First-principles data

lanthanum scandium oxide (P3m1, no. 156) by revPBE -> calculated band gap 3.54 eV; vs measured: LaScO3 (Pnma): band gap = 6.0 eV (onset of optical conductivity)
trisodium antimonate (P-43n, no. 218) by r2SCAN+rVV10 -> calculated band gap 2.95 eV
rosiaite-type calcium metaantimonate, (10-10) biaxial strain, ε∥ = +2.4%, ε⊥ = 0 by GGA-PBEsol -> calculated band gap 2.56 eV; vs measured: unstrained CaSb2O6 (layered structure, P-31m): band gap = 3.6 eV
S3Sb4Se3, isolated sheet by SCAN -> calculated band gap 0.65 eV
NaInClI (R3m), at 2 GPa by B3LYP -> calculated band gap 3.32 eV
barium calcium titanium oxide BaCaTi2O6 (Fm-3m, no. 225), (001) biaxial strain, ε∥ = +2.4%, ε⊥ = 0 by GGA-PBEsol -> calculated band gap 1.66 eV
CoNiGeSi (Pmc21), -4.5% uniaxial strain along [100] by r²SCAN -> calculated band gap 0.00 eV
magnesium zinc oxide MgZnO2 (Pm, no. 6) by GGA-PBEsol -> calculated band gap 1.66 eV; vs measured: Mg0.5Zn0.5O (alloy): band gap = 4.5 eV (film)